First-principles data

Calculations on alpha-diselenium dibromide (scheme: MBD, parts: molecules) with PBE+MBD yield a PBE+MBD volume per atom of 31.60 Å3/atom and a PBE+MBD lattice energy of 60.9 kJ/mol. As measured, Se2Br2 (Aea2) has a volume of 31.48 Å³/atom (diffraction). Calculations on Y3PS3 in Pm-3m, cubic with DFT-r2SCAN yield a formation energy from the elements of -2.15 eV per atom. Calculations on Ba2YVO6 in Cmc2_1, orthorhombic with DFT-r2SCAN yield a net spin moment of 0.00 Bohr magnetons per atom. Calculations on rocksalt lithium bromide in Fm-3m, cubic (non-spin-polarized) with r²SCAN+rVV10 yield a mean atomic volume of 20.1 Å3/atom. Experiment gives LiBr (Fm-3m) a volume of 20.81 Å³/atom (diffraction).